DFT results

We ran HSE06@PBE on ordered Ga$_{0.75}$Al$_{0.25}$N in Cm, no. 8 and found that its computed minimum direct band gap is 3.480 eV. As measured, Ga0.75Al0.25N (alloy, P63mc) has a band gap of 3.95 eV (film, 106 nm, 300 K, spectroscopic ellipsometry).
When ZrRuPtSi$_{2}$ in #119 is calculated with DFT-PBEsol, the N(E) within ~0.2 eV of E$_F$ is 0.370 states/eV per atom.
When 3R-Se$_2$Ta (initial space group R3m, form 1) is calculated with r2SCAN+rVV10 (remark: doubtful: it includes the strain energy of another functional's geometry), the total energy per atom referenced to the 2H (trigonal prismatic) polymorph is -0.81 meV/atom.
We ran MACE-MPA-0 (machine-learned potential) on stannite-type Cu$_2$MnS$_4$Sn (under biaxial strain of +2% in the (110) plane) and found that its strain energy E$_s$ is 5.330 meV/atom and its average in-plane normal stress (+ tensile, − compressive) is 2.050 GPa.
When GeMnPt in P6$_3$/mmc, no. 194 is calculated with PET-OMat-S (machine-learned potential), the ΔE$_f$ is -0.30 eV per atom.
When B$_2$CoNi in P4/mmm, no. 123 is calculated with AM05, the N(E) within ~0.2 eV of E$_F$ is 0.496 states/eV per atom and the mean magnitude of the group velocity on the Fermi surface is 3.368 10⁵ m/s.
When Cs2LiGaH4F2 in C2/m (+2% uniaxial strain along [001], other dimensions held) is calculated with HSE06@PBE, the computed electronic band gap is 3.51 eV.
When Nb$_2$O$_8$TaV in Cmm2, no. 35 (under biaxial strain of -1% in the (001) plane) is calculated with DFT-PBEsol, the mean atomic volume is 11.2 A^3/atom.